| formula | space group | case | experimental value | functional | volume [Å³/atom] |
|---|---|---|---|---|---|
| Sr2CaSnTe4 | P2/m | - | - | AM05 | 34.3 |
| dolomite CaMgC2O6 | R-3 | +1% uniaxial strain along [0001] | unstrained CaMgC2O6 (R-3): volume 10.69 Å³/atom (diffraction) | r2SCAN | 10.7 |
| Pt | Fm-3m | +1.5% biaxial strain in the (111) plane | unstrained Pt (Fm-3m): volume 15.08 Å³/atom (diffraction) | PET-OMAD-S (machine-learned potential) | 15.2 |
| As1 N6 P1 Zn4 | Cm, no. 8 | +1% (010) biaxial strain | - | PBEsol+D3(BJ) | 10.9 |